DFT results

KPdPSe₄ [I4/mcm]; HSE06; theoretical band gap 2.01 eV
Ca₄N₂ClF [R3̄m]; r2SCAN; Bader volume averaged over Ca sites 12.9 Å^3; Bader volume averaged over N sites 20.3 Å^3; Bader volume averaged over Cl sites 27.9 Å^3; Bader volume averaged over F sites 16.5 Å^3
CoNiRhPt [I4̄m2]; r2SCAN; formation enthalpy -0.10 eV/atom
Ca₃Mg₂Zn₇ [R3̄m]; r2SCAN; number of 3d electrons per zinc atom in filled states 10; occupied Zn 3d band centre relative to E_F -7.37 eV
AgCuPtO₄ [Imma]; r²SCAN+U; resistivity × MFP, worst axis 89.5 ×10⁻¹⁶ Ω m²; current spin polarization 98 %
MgZn(SO₄)₂ [P2₁/c]; r2SCAN; stiffness coefficient c11 128 GPa; stiffness coefficient c12 68.4 GPa; stiffness coefficient c13 34.8 GPa; stiffness coefficient c22 183 GPa; stiffness coefficient c23 50.8 GPa; stiffness coefficient c33 111 GPa
Rb₃NaCo₂Br₈ [P3̄m1]; r²SCAN+U+rVV10; net spin moment 0.00 μB per atom
LaMoO₄Cl [C2/m]; r2SCAN; Bader volume averaged over La sites 18.6 Å^3; Bader volume averaged over Mo sites 11.2 Å^3; Bader volume averaged over O sites 17.4 Å^3; Bader volume averaged over Cl sites 33.3 Å^3
NiIrPt₂ [R3m]; r2SCAN; Fermi-level DOS projected onto Ni 3d orbitals (per eV per Ni atom) 0.67; Fermi-level DOS projected onto Ir 5d orbitals (per eV per Ir atom) 1.29; Fermi-level DOS projected onto Pt 5d orbitals (per eV per Pt atom) 0.86
La2Pd4Sb3P [P-4m2]; r2SCAN; atomic volume 21.8 Å^3/atom
PaPuZr₂N₄ [P2/m]; r2SCAN; formation enthalpy -1.84 eV/atom
Ca₂Ni₄Ge₃P [P4mm]; r2SCAN; number of 3p electrons per phosphorus atom in filled states 4.0; occupied P 3p band centre relative to E_F -4.46 eV
Pd₂SI₂ [I4₁/amd]; HSE06; theoretical min. direct gap 2.00 eV; theoretical band gap with SOC 1.57 eV; theoretical smallest direct gap including spin–orbit coupling (SOC) 1.96 eV
K₂TeSe₄ [C2/m]; r²SCAN+rVV10; electric field gradient V_zz at Se 48.6 ×10²¹ V/m²; Se-site field-gradient asymmetry parameter 0.76
Cs₂PuCl₆ [P3̄m1]; r²SCAN+U; absolute value of the spin moment μ_S at the Pu site (SOC included) 3.68 μ_B; net spin magnetisation including spin-orbit coupling 3.86 μB per formula unit
CuRu₂(P₂O₇)₂ [P1̄]; r2SCAN; shear modulus G 42.8 GPa; Young modulus 108 GPa; ν 0.27; density 4.02 g/cm3; incompressibility K 63.7 GPa; universal elastic anisotropy (A_U) 3.0
Mg2Pd3Cu3 [Pmmm]; r2SCAN; free-carrier plasma energy without interband screening 5.56 eV; smallest principal Drude plasma energy ħω_p 5.35 eV; −ε_1/ε_2 at 633 nm 0.52; solar energy absorption of an opaque layer 32 %; fraction of daylight transmitted by a 10-nm-thick film 26 %; width of the hyperbolic frequency range 0.00 eV
MgZr₂Ir₃ [P4/mmm]; r2SCAN; average QTAIM charge of Mg 1.62 e; average QTAIM charge of Zr 1.76 e; average QTAIM charge of Ir -1.71 e
C₁₅H₁₃BrO₃S [P2₁]; r²SCAN+rVV10 shifted to the HSE06 gap; theoretical energy difference ΔE (absorption onset minus band gap) 0.00 eV; direct absorption edge (α = 10 μm⁻¹) 2.54 eV; linear absorption coefficient (direct transitions, 589 nm) 0.00 per μm; photovoltaic efficiency limit of a 0.5 μm film from direct optical transitions 9.0 %
(C₄H₆O₄)(CH₄N₂S)₂ [P1̄]; HSE06; theoretical band gap 3.66 eV
Sr₂Pt₄As₂P [I4̄m2]; r2SCAN; volume-normalised absorption cross-section of a small spherical particle in water over 400–700 nm 18 μm²/μm³; volume-normalised absorption cross-section of a small spherical particle in water over 700–1350 nm 6.8 μm²/μm³
CaLa2Zn9 [R-3m]; r2SCAN; Fermi-level DOS projected onto Ca 3d orbitals (per eV per Ca atom) 0.62; Fermi-level DOS projected onto La 5d orbitals (per eV per La atom) 1.23; Fermi-level DOS projected onto La 4f orbitals (per eV per La atom) 0.15; Fermi-level DOS projected onto Zn 3d orbitals (per eV per Zn atom) 0.011
C₁₀H₁₃ClO₂ [P2₁]; r²SCAN+rVV10; d_NN(C–H) 1.08 Å; d_NN(C–O) 1.35 Å; shortest C–C bond length 1.39 Å; d_NN(C–Cl) 1.74 Å
NdSF [P4/nmm]; HSE06 (remark: 4f levels left out); theoretical min. direct gap 2.15 eV; vs measured: smallest direct gap 2.68 eV (optical)
Cu3O2(AsO4) [Cmc21]; r2SCAN; average QTAIM charge of Cu 1.28 e; average QTAIM charge of As 2.78 e; average QTAIM charge of O -1.10 e
Mg₂ZnNpO₆ [R3]; r²SCAN+U; width of the fully spin-polarized energy window below the VBM 0.12 eV; onset of opposite-spin states above the bottom of the conduction band 0.24 eV
La₂Pt₆AlSi [Pmmn]; r2SCAN; DOS(E_F) 0.47 per eV per atom
EuZn₂P₂ [P3̄m1]; r2SCAN; magnetisation μ_0M 0.83 T; spin polarization ratio at the Fermi level 100 %; vs measured: saturation moment per atom 1.4 μB (trigonal anti-La2O3 (CaAl2Si2) type, single crystal, in a saturating field, magnetisation versus field)
Cr₃PtB₃ [Cmcm]; r2SCAN; DOS(E_F) 0.32 per eV per atom
InAlTe₂ [I4̄2d]; r²SCAN+rVV10 shifted to the HSE06 gap; refractive index perpendicular to the c axis at 589 nm 4.44; refractive index n in the crystallographic c direction at λ = 589 nm 3.55
CaLa₃Co [Pm3̄m]; r2SCAN; wavelength of the dip in reflectivity 650 nm; R_min at the reflectivity dip 50 %
Co₆AlGe [P4/mmm]; r2SCAN; DOS(E_F) 0.39 per eV per atom